DFT results

Calculations on IrNb<sub>2</sub>Ta<sub>3</sub> (space group Cmmm, #65) with r2SCAN meta-GGA yield a bulk modulus of 225 GPa.
Calculations on Cu<sub>6</sub>ZrSi<sub>2</sub> (space group P4/mmm, #123) with r2SCAN meta-GGA yield a bulk modulus of 157 GPa.
With r2SCAN meta-GGA, we obtain for AlRhPt<sub>2</sub> (space group Fmmm, #69) a bulk modulus of 237 GPa.
With r2SCAN meta-GGA, we obtain for SnNi (space group P6/mmm, #191) a bulk modulus of 125 GPa.
Calculations on Mn<sub>8</sub>MoSc<sub>3</sub> (space group P1, #1) with r2SCAN meta-GGA yield a bulk modulus of 72 GPa.
With r2SCAN meta-GGA, we obtain for Ir<sub>6</sub>Ba<sub>7</sub>O<sub>19</sub> (space group C2/m, #12) a bulk modulus of 112 GPa.
With r2SCAN meta-GGA, we obtain for Pd<sub>3</sub>Sr<sub>2</sub> (space group Immm, #71) a bulk modulus of 67 GPa.
Calculations on CuIrRhGe (space group F-43m, #216) with r2SCAN meta-GGA yield a bulk modulus of 245 GPa.
Calculations on Mo<sub>2</sub>Sr<sub>3</sub>N<sub>6</sub> (space group Imm2, #44) with r2SCAN meta-GGA yield a bulk modulus of 64 GPa.
With r2SCAN+rVV10, we obtain for GaKSe<sub>2</sub> (space group C2/c, #15) a bulk modulus of 30 GPa.
Experiment gives Ta2Mn4O9 (P-3c1) a bulk modulus of 153.3 GPa (powder, high-pressure synchrotron XRD). Calculations on Ta<sub>2</sub>Mn<sub>4</sub>O<sub>9</sub> (space group Cc, #9) with r2SCAN+U yield a bulk modulus of 163 GPa.
With r2SCAN+rVV10, we obtain for MgIn2Bi2 (space group Cm) a bulk modulus of 30 GPa.
With r2SCAN+rVV10, we obtain for CuZnO<sub>3</sub>H<sub>3</sub>Cl (space group P2<sub>1</sub>/m, #11) a bulk modulus of 46 GPa.
Calculations on Ga<sub>5</sub>CoZr (space group P4/mmm, #123) with r2SCAN meta-GGA yield a bulk modulus of 120 GPa.
With r2SCAN+rVV10, we obtain for ordered BaTe<sub>0.25</sub>S<sub>0.75</sub> (space group Cmmm, #65) a bulk modulus of 42 GPa.
Calculations on In<sub>4</sub>Mg<sub>2</sub>Sc (space group Cmmm, #65) with r2SCAN meta-GGA yield a bulk modulus of 52 GPa.
Calculations on La<sub>3</sub>AsP<sub>2</sub> (space group I4/mmm, #139) with r2SCAN+rVV10 yield a bulk modulus of 76 GPa.
With r2SCAN meta-GGA, we obtain for BiYCa<sub>2</sub>O<sub>6</sub> (space group R3, #146) a bulk modulus of 128 GPa.
With r2SCAN+rVV10, we obtain for Cu(IO<sub>3</sub>)<sub>2</sub>·2H<sub>2</sub>O (space group P2<sub>1</sub>/c, #14) a bulk modulus of 35 GPa.
Calculations on PtPd<sub>4</sub>Ba<sub>7</sub> (space group Cm, #8) with r2SCAN meta-GGA yield a bulk modulus of 26 GPa.
Calculations on AlBiCa<sub>2</sub>O<sub>6</sub> (space group P2<sub>1</sub>/c, #14) with r2SCAN meta-GGA yield a bulk modulus of 160 GPa.
With r2SCAN+rVV10, we obtain for Y<sub>5</sub>Si<sub>2</sub>Te<sub>2</sub> (space group Cmce, #64) a bulk modulus of 64 GPa.
Calculations on Al<sub>3</sub>Rh<sub>2</sub>MnTi<sub>3</sub> (space group P-62m, #189) with r2SCAN meta-GGA yield a bulk modulus of 168 GPa.
Calculations on Zn<sub>2</sub>CuSc (space group F-43m, #216) with r2SCAN meta-GGA yield a bulk modulus of 103 GPa.